First-principles data

Crystal; Space group; System; experiment; Theory; Result
W2As2O9; #31; -; -; r2SCAN+rVV10; net spin moment 0.00 μB per atom
CuS2; Pnma; -; CuS2 (Pa-3): band gap 0 eV (a metal, no gap); r2SCAN+rVV10; theoretical bandgap energy 0.00 eV
AuScO; #2; -; -; DFT (r2SCAN); "mass per unit volume 9.61 g/cm3; formation energy with respect to competing phases 116 meV atom⁻¹; atomisation energy per atom 5.77 eV per atom; N(EF) 0.19 per eV per atom"
CsRb2AgO(NO3)F; #150; no spin; -; DFT (r2SCAN); "mass per unit volume 4.09 g/cm3; atomisation energy per atom 3.50 eV per atom"
VSi2N4; #194; double counting: fixed, bands: r2scan, kelvin: 600; -; r2SCAN+DMFT at 600 K with a fixed double counting, paramagnetic; "DMFT gap in the paramagnetic phase 0.0 eV; maximum persistent local magnetic moment along one axis in the paramagnetic state (DMFT) 0.53 μ_B; max. local √⟨m_z²⟩ (DMFT) 1.69 μ_B"
Ca3Sb2S3; #129; -; -; DFT (r2SCAN); theoretical bandgap energy 0.00 eV
ordered InTe0.5Se2.5; #1; -; -; r2SCAN+rVV10; net spin moment 0.00 μB per atom
SrTiAsF; #129; -; -; r2SCAN+U; "mass per unit volume 4.71 g/cm3; N(EF) 0.014 per eV per atom"
Sc2InN2; #71; -; -; DFT (r2SCAN); theoretical bandgap energy 0.00 eV
MgAuSb; F-43m; -; -; r2SCAN+rVV10; cell volume per atom 22.4 Å^3/atom
Zn3MnVN4; Cm; -; -; DFT (r2SCAN); cell volume per atom 11.6 Å^3/atom
MgFeInO4; #11; -; -; r2SCAN+U; E_f -2.17 eV per atom
Ga3SbAs2; Cmc21; -; -; r2SCAN+rVV10; cell volume per atom 24.3 Å^3/atom
(1 0 0)-oriented antimony tetroxide surface; #9; -; -; DFT (r2SCAN); surface energy 0.26 J m-2
dicalcium cuprate; #71; -; density 4.28 g/cm³ (single crystal, directly measured density); r2SCAN+U; "mass per unit volume 4.27 g/cm3; formation energy with respect to competing phases -4 meV atom⁻¹"
Sc2ZrTaN5; #194; -; -; DFT (r2SCAN); E_f -1.69 eV per atom
Co3Ni3Cu; #10; -; -; DFT (r2SCAN); E_f -0.01 eV per atom
CdV2O6; Pbcn; -; CdV2O6 (C2/m): volume 12.01 Å³/atom (diffraction); DFT (r2SCAN); cell volume per atom 11.1 Å^3/atom
YAl4N5; R3m; -; -; DFT (r2SCAN); cell volume per atom 11.5 Å^3/atom
Cr(OH)Cl2·H2O; #80; -; -; r2SCAN+U; cell volume per atom 15.6 Å^3/atom
KVTe2; #63; double counting: fixed, bands: r2scan, kelvin: 600; -; r2SCAN+DMFT at 600 K with a fixed double counting; magnetic-ion character at the poorer band edge in DMFT, set to 0 if gapless or if a wide band determines the gap 0.00 %
ZrNb3Fe8; P3m1; -; -; DFT (PBEsol); cell volume per atom 12.7 Å^3/atom
Zr7O10(NO)F9; #158; -; -; hybrid DFT (HSE06); net spin moment 0.00 μB per atom
sarcopside-type nickel phosphate; -; -; -; r2SCAN+U; E_f -2.00 eV per atom
AuSnBO4; P1; -; -; r2SCAN+rVV10; "mass per unit volume 7.68 g/cm3; formation energy with respect to competing phases 124 meV atom⁻¹; atomisation energy per atom 5.22 eV per atom; N(EF) 0.02 per eV per atom"
Pt3CTe; #7; -; -; r2SCAN+rVV10; E_f -0.07 eV per atom
Ni5SnO4(BO3)2; #14; -; -; a test of r2SCAN+U's magnetic order (no splitting calculated); mean AM spin splitting at the HSE06 level 0.000 eV
ZrTi2Nb; #191; -; -; DFT (r2SCAN); net spin moment 0.00 μB per atom
theta-alumina; -; -; volume 9.37 Å³/atom (diffraction); DFT (r2SCAN); cell volume per atom 9.4 Å^3/atom
FeIn2Si; P4/nmm; -; -; DFT (r2SCAN); "mass per unit volume 7.14 g/cm3; atomisation energy per atom 3.63 eV per atom; N(EF) 0.29 per eV per atom"
LaMoO3; #167; -; -; hybrid DFT (HSE06); mean AM spin splitting at the HSE06 level 0.022 eV
ZrCoPdIn; #216; -; -; DFT (PBEsol); "max. atomic moment 1.07 μ_B; magnetization 0.00 T; absolute value of the spin polarization at EF 0.00 %; energy of the lowest non-ferromagnetic order relative to the ferromagnetic state -35 meV per magnetic atom"